{"compound": "rock-salt ZrN", "space_group": "Fm-3m", "method": "PBE", "average DOS within approximately ±0.2 eV of the Fermi level [states/eV per atom]": 0.332, "mean magnitude of the group velocity on the Fermi surface [10⁵ m/s]": 10.29}
{"compound": "CaFe2HfO6", "space_group": "R32", "system": "at 1.5 GPa", "method": "PBEsol", "average DOS within approximately ±0.2 eV of the Fermi level [states/eV per atom]": 0.498, "spin polarization around the Fermi energy [%]": -63.12, "max. atomic spin moment ms [μ_B]": 2.488}
{"compound": "CuAl2", "space_group": "P-3m1", "system": "(0001) plane strained biaxially by -1.2%", "method": "RPBE", "average DOS within approximately ±0.2 eV of the Fermi level [states/eV per atom]": 0.223, "mean magnitude of the group velocity on the Fermi surface [10⁵ m/s]": 10.86}
{"compound": "GaBAsSb", "space_group": "R3m", "system": "at 1 GPa", "method": "LDA", "average DOS within approximately ±0.2 eV of the Fermi level [states/eV per atom]": 0.348, "mean magnitude of the group velocity on the Fermi surface [10⁵ m/s]": 9.147}
{"compound": "nickel", "space_group": "Fm-3m", "method": "PBE", "average DOS within approximately ±0.2 eV of the Fermi level [states/eV per atom]": 1.596, "mean magnitude of the group velocity on the Fermi surface [10⁵ m/s]": 2.924, "spin polarization around the Fermi energy [%]": -78.57, "max. atomic spin moment ms [μ_B]": 0.650, "Hill-averaged shear modulus GH [GPa]": 94.88, "E_Hill [GPa]": 245.5, "experimental value": "ordered moment = 0.62 μB (for Ni, neutron scattering), shear modulus = 78 GPa (approximate value), Young's modulus = 207 GPa"}
{"compound": "Sn2Ag3Ni3", "space_group": "Pm", "system": "+3% biaxial strain parallel to (001), zero out-of-plane strain", "method": "PBEsol", "average DOS within approximately ±0.2 eV of the Fermi level [states/eV per atom]": 0.548, "E_strained − E_unstrained [meV atom⁻¹]": 22.66, "average in-plane stress (tensile positive) [GPa]": 7.231}
{"compound": "WMo7", "space_group": "P2/m", "method": "PBEsol", "average DOS within approximately ±0.2 eV of the Fermi level [states/eV per atom]": 0.631}
{"compound": "SnMoS4", "space_group": "Cmmm", "method": "PBEsol", "average DOS within approximately ±0.2 eV of the Fermi level [states/eV per atom]": 0.514}
{"compound": "MoWSi4", "space_group": "C2/m", "system": "applied [001]–[010] shear of +3%", "method": "PW91", "average DOS within approximately ±0.2 eV of the Fermi level [states/eV per atom]": 0.082}
{"compound": "Ni2Co2GeSi3", "space_group": "Pm", "system": "[001] axis strained uniaxially by -1%", "method": "PBE", "average DOS within approximately ±0.2 eV of the Fermi level [states/eV per atom]": 0.342}
{"compound": "CaRuO2Se", "space_group": "P4/mmm", "system": "at 5 GPa", "method": "PBE", "average DOS within approximately ±0.2 eV of the Fermi level [states/eV per atom]": 0.547}
{"compound": "Co3Pd", "space_group": "R-3m", "method": "PBEsol", "average DOS within approximately ±0.2 eV of the Fermi level [states/eV per atom]": 1.156, "mean magnitude of the group velocity on the Fermi surface [10⁵ m/s]": 2.844, "spin polarization around the Fermi energy [%]": -71.48, "max. atomic spin moment ms [μ_B]": 1.765}
{"compound": "AgMo", "space_group": "Cmmm", "method": "PBE", "average DOS within approximately ±0.2 eV of the Fermi level [states/eV per atom]": 0.694, "mean magnitude of the group velocity on the Fermi surface [10⁵ m/s]": 5.648}
{"compound": "MnHgTe2", "space_group": "P-3m1", "system": "constrained to the CdMnTe2 lattice", "method": "LDA", "average DOS within approximately ±0.2 eV of the Fermi level [states/eV per atom]": 0.613, "mean magnitude of the group velocity on the Fermi surface [10⁵ m/s]": 4.894, "spin polarization around the Fermi energy [%]": 16.45, "max. atomic spin moment ms [μ_B]": 4.094}
{"compound": "RuCoAl2", "space_group": "P4/mmm", "method": "PBEsol", "average DOS within approximately ±0.2 eV of the Fermi level [states/eV per atom]": 0.588, "mean magnitude of the group velocity on the Fermi surface [10⁵ m/s]": 3.833}
{"compound": "CoNi3Ge2Si2", "space_group": "Pm", "system": "+3% uniaxial strain along [010]", "method": "PBE", "average DOS within approximately ±0.2 eV of the Fermi level [states/eV per atom]": 0.306}